First-principles data

Compound	Symmetry	System	Theory	Remark	Result	experiment
Ba$_2$FePtO$_6$	Fm$\bar{3}$m	ε$_{biax}$ = +1.6% in the (110) plane, all other strains zero	DFT (r2SCAN)	-	mean density of states in a window of roughly ±0.2 eV centred on E$_F$ 0.344 states/eV per atom; spin polarization around the Fermi energy -94.27 %; highest spin magnetic moment among all atomic sites 3.967 Bohr magnetons; total energy per atom referenced to zero strain 6.936 meV atom⁻¹; mean biaxial stress (tension positive) 5.540 GPa	-
Ta$_2$SnS$_4$Se$_2$	P3m1	+1.2% biaxial strain parallel to (0001)	vdW-DF-cx	-	mean density of states in a window of roughly ±0.2 eV centred on E$_F$ 0.702 states/eV per atom	-
BiO$_2$	I4$_1$/amd	-	DFT-LDA	-	mean density of states in a window of roughly ±0.2 eV centred on E$_F$ 0.258 states/eV per atom; shear modulus (VRH average) 15.68 GPa; Young's modulus E in the Hill approximation 45.01 GPa; Poisson's ratio ν$_H$ in the Hill approximation 0.435	-
C40 TiSi$_2$	-	-	DFT (r2SCAN)	-	mean density of states in a window of roughly ±0.2 eV centred on E$_F$ 0.381 states/eV per atom; shear modulus (VRH average) 128.0 GPa; Young's modulus E in the Hill approximation 299.3 GPa; elastic constant C$_{11}$ 337.9 GPa; elastic constant C$_{12}$ 49.29 GPa; elastic constant C$_{13}$ 42.14 GPa	TiSi2 (Fddd): shear modulus = 116.9 GPa (single crystal, Hill average of Nakamura's measured elastic constants), Young's modulus = 255.6 GPa (ceramic, 293 K, hot pressed, grain size 20-30 um)
Au$_5$In$_2$Bi$_2$	P$\bar{3}$m1	-	MS-B86bl	-	mean density of states in a window of roughly ±0.2 eV centred on E$_F$ 0.411 states/eV per atom	-
Zr$_2$VMnGe$_2$	P$\bar{4}$m2	-	DFT (r2SCAN)	doubtful	mean density of states in a window of roughly ±0.2 eV centred on E$_F$ 0.395 states/eV per atom; spin polarization around the Fermi energy -6.82 %; shear modulus (VRH average) 75.38 GPa; Young's modulus E in the Hill approximation 188.5 GPa; elastic constant C$_{11}$ 182.8 GPa; elastic constant C$_{12}$ 121.3 GPa	-
CoNiSi$_2$	Pmc2$_1$	ε$_{biax}$ = +1% in the (001) plane, all other strains zero	r2SCAN+rVV10	-	mean density of states in a window of roughly ±0.2 eV centred on E$_F$ 0.317 states/eV per atom	-
Ru2NiAl	Fm-3m	+0.5% biaxial strain in the (001) plane	revTPSS	-	mean density of states in a window of roughly ±0.2 eV centred on E$_F$ 1.134 states/eV per atom; ⟨v$_F$⟩ 2.714 10⁵ m/s	-
RuMo$_2$SiN$_2$	P4mm	-	AM05	-	mean density of states in a window of roughly ±0.2 eV centred on E$_F$ 0.812 states/eV per atom	-
VW$_2$	P2$_1$/m	-	rMS-RPBEl	-	mean density of states in a window of roughly ±0.2 eV centred on E$_F$ 0.583 states/eV per atom	-
MnRh$_2$Ga	Fm$\bar{3}$m	-	AM05	-	mean density of states in a window of roughly ±0.2 eV centred on E$_F$ 0.687 states/eV per atom; ⟨v$_F$⟩ 2.195 10⁵ m/s; spin polarization around the Fermi energy 83.85 %; highest spin magnetic moment among all atomic sites 3.409 Bohr magnetons	-
CaCo2As2	I4/mmm	-	DFT (PBEsol)	-	mean density of states in a window of roughly ±0.2 eV centred on E$_F$ 0.567 states/eV per atom; spin polarization around the Fermi energy 22.92 %; highest spin magnetic moment among all atomic sites 0.596 Bohr magnetons; magnetocrystalline anisotropy per atom (positive favours an easy axis over an easy plane) 0.017 meV atom⁻¹; K$_u$ 0.170 MJ/m³; atomic orbital magnetic moment (most magnetic element) 0.033 Bohr magnetons	ordered moment = 0.37 μB (for Co, 10 K, saturation magnetisation)